PBEsol predicts that Co3NiAl2 [Cm] has a mean atomic volume of 11.2 A^3/atom.
r2SCAN gives In3Ga2BSb6 [P3m1] (+1% biaxial strain in the (11-20) plane) a mean atomic volume of 30.7 A^3/atom.
PBEsol predicts that μ-Co6Ta7 has a mean atomic volume of 13.9 A^3/atom.
optB88-vdW predicts that monoclinic PbSe6Sn4Zn [P2/m] has a mean atomic volume of 27.7 A^3/atom.
SevenNet-l3i5 (machine-learned potential) predicts that cubic MoNbTaW [F-43m] has a mean atomic volume of 17.1 A^3/atom.
SCAN+rVV10 gives monoclinic Ca2InLaS4 [P2/m] (+2.4% (001) biaxial strain) a mean atomic volume of 25.8 A^3/atom.
HSE06 gives tetragonal C4CoFeMn2 [I-4] (uniaxial [001] strain of -2.4%) (remark: doubtful) a mean atomic volume of 10.2 A^3/atom.
When unstrained AlCu2Ti (Fm-3m) is measured, the volume is 13.66 Å³/atom (diffraction). EAM (force field) predicts that hexagonal AlCu2Ti [P6_3/mmc] (-0.75% (0001) biaxial strain) has a mean atomic volume of 15.3 A^3/atom.
PET-OMat-S (machine-learned potential) gives orthorhombic Ni3SbSn2 [Cmcm] a mean atomic volume of 17.4 A^3/atom.
GFN1-xTB (tight binding) predicts that orthorhombic Al4As4BP [Imm2] has a mean atomic volume of 19.7 A^3/atom.
MACE-MPA-0+D3(BJ) (machine-learned potential) gives trigonal S7Sn4Te [P3m1] (-1.5% (0001) biaxial strain) a mean atomic volume of 23.1 A^3/atom.
PET-OMat-S+D3(BJ) (machine-learned potential) predicts that monoclinic Ga5InSe3Te3 [Cm] (1.5 GPa) has a mean atomic volume of 26.4 A^3/atom.
PET-OMat-S (machine-learned potential) predicts that monoclinic Pt5Yb [Cm] has a mean atomic volume of 17.4 A^3/atom.
When LuRbS2 (R-3m) is measured, the volume is 26.25 Å³/atom (293 K, diffraction). HSE06 gives hexagonal LuRbS2 [P6_3/mmc] a mean atomic volume of 26.5 A^3/atom.
PBEsol predicts that tetragonal Ag5Eu4Sr [P4/mmm] has a mean atomic volume of 26.0 A^3/atom.
r2SCAN predicts that monoclinic Be2F5K [C2] (uniaxial [001] strain of -0.5%) has a mean atomic volume of 12.8 A^3/atom.